Simulation summary

With r2SCAN+rVV10, we obtain for Tl₂CdHfSe₄ (C2/c, #15) an average effective mass of the heavier carrier of 0.49 mₑ. With r2SCAN, we obtain for CuBe₂InTe₄ (I4̄, #82) a calculated density of 5.60 g cm⁻³, a decomposition energy (negative if stable) of 19 meV per atom and a cohesive energy per atom of 3.27 eV/atom. With r2SCAN, we obtain for CaMgAg (P6̄2m, #189) a net spin moment of 0.00 μB/atom. Calculations on damaraite (Pb₃O₂(OH)Cl) with r2SCAN+rVV10 yield a net spin moment of 0.00 μB/atom. With r2SCAN, we obtain for Ra₂Rh₅B₄ (Fmmm, #69) a formation enthalpy of -0.41 eV/atom. Calculations on RePt₂ (P6₃/mmc, #194) with r2SCAN yield a net spin moment of 0.00 μB/atom. With LDA, we obtain for MgAlSb (I4/mmm) a net spin moment of 0.00 μB/atom. With PBEsol, we obtain for DyIr₂Ga₃ (P6/mmm, #191) (remark: 4f moments left out) a net spin moment of 0.00 μB/atom. With PBEsol, Reuss's bound at 300 K, we obtain for 211 MAX phase Lu₂SnC a Reuss lower bound on the bulk modulus at T = 300 K from GGA-PBEsol of 88.2 GPa. Calculations on Cd₂B₅O₉I·H₂O (P1, #1) with HSE06 yield a computed band gap Eg of 4.58 eV. Calculations on ordered ScMgCd₁.₅Zn₀.₅ (P4̄m2, #115) with r2SCAN yield a volume per atom of 20.1 Å³ per atom. With r2SCAN+rVV10, we obtain for Tl3PbCl5 (P212121) a calculated density of 6.43 g cm⁻³, a decomposition energy (negative if stable) of -1 meV per atom and a cohesive energy per atom of 3.16 eV/atom. With rev-vdW-DF2, we obtain for K₄H₃(OH) (Amm2, #38) a volume per atom of 19.7 Å³ per atom. With PBEsol, fully quasi-harmonic, we obtain for BaC6 (R-3m) a fully quasi-harmonic average linear thermal expansivity at 300 K using the PBEsol functional of 4.9 ppm/°C. Calculations on InAlTeO6 (R3) with a calculation of effective masses (r2SCAN on HSE06's structure, without spin-orbit coupling) yield a lowest hole effective mass in any crystal direction of 3.09 mₑ, a highest hole effective mass in any crystal direction of 10.04 mₑ, an energy separation to the next band at the valence band maximum of 0.29 eV, a minimum same-k energy spacing from the lowest conduction band to the next near the conduction band minimum in r²SCAN of 4.43 eV and a smallest separation ΔE_min to the next band for near-edge hole states of 0.02 eV. Calculations on bismuth triiodide (Pnma, #62) with r2SCAN+D4 yield a calculated density of 5.53 g cm⁻³ and a decomposition energy (negative if stable) of 33 meV per atom. When BiI3 (R-3) is measured, the density is 5.778 g/cm³ (293 K). Calculations on KSb₄F₁₃ (I4/m, #87) with HSE06 yield a computed Eg (direct) of 6.16 eV. With r2SCAN, we obtain for AgAlWO₅ (Cc, #9) a formation enthalpy of -2.19 eV/atom. With r2SCAN+rVV10, we obtain for LuYS₃ (Imm2, #44) an electron effective mass of 0.46 mₑ. Calculations on LiHfRhPt (F4̄3m, #216) with PBEsol yield a formation enthalpy of -0.80 eV/atom. Calculations on LiIrSn₂ (Fm3̄m, #225) with PBEsol yield a formation enthalpy of -0.30 eV/atom. Calculations on BaZn₂F₆ (P3̄1m, #162) with HSE06 yield a computed band gap Eg of 7.12 eV. With HSE06, we obtain for RbTaOCl₄ (Pmn2₁, #31) a computed band gap Eg of 4.11 eV. With r2SCAN+D4, we obtain for zirconium tritelluride (P2₁/m, #11) a calculated density of 6.58 g cm⁻³ and an electronic DOS g(EF) of 0.301 per eV per atom. In the lab, it shows a density of 6970 kg/m³. With r2SCAN+rVV10, we obtain for AgIn3As2Se2 (P-4m2) a calculated density of 5.66 g cm⁻³, a decomposition energy (negative if stable) of 8 meV per atom and a cohesive energy per atom of 3.25 eV/atom. Calculations on Ba₄Hg₂P (P4/mmm, #123) with r2SCAN yield a volume per atom of 37.1 Å³ per atom. With r2SCAN+rVV10, we obtain for PNO5 (Pnma) a net spin moment of 0.00 μB/atom. With r2SCAN+rVV10, we obtain for SrThN2 (R-3m) a lowest zone-center optical phonon frequency of 88 cm-1, a highest zone-centre vibrational frequency including the LO shift of 531 cm-1 and a mean polar phonon frequency of 171 cm-1. With r2SCAN, we obtain for Ru₂AlSi (Fm3̄m, #225) an electrical resistivity of a square nanowire 8 nm wide at 300 K (r2SCAN) of 14.5 uOhm cm. Calculations on PtSeS (F4̄3m, #216) with r2SCAN+rVV10 yield a volume per atom of 21.8 Å³ per atom. Calculations on wurtzite GaAs (P63mc) with HSE06+D3 yield a volume per atom of 22.1 Å³ per atom. Experimentally, GaAs (F-43m) has a volume of 22.59 Å³/atom (diffraction). With r2SCAN, we obtain for Y₂Ir₂In (Immm, #71) a volume per atom of 21.5 Å³ per atom.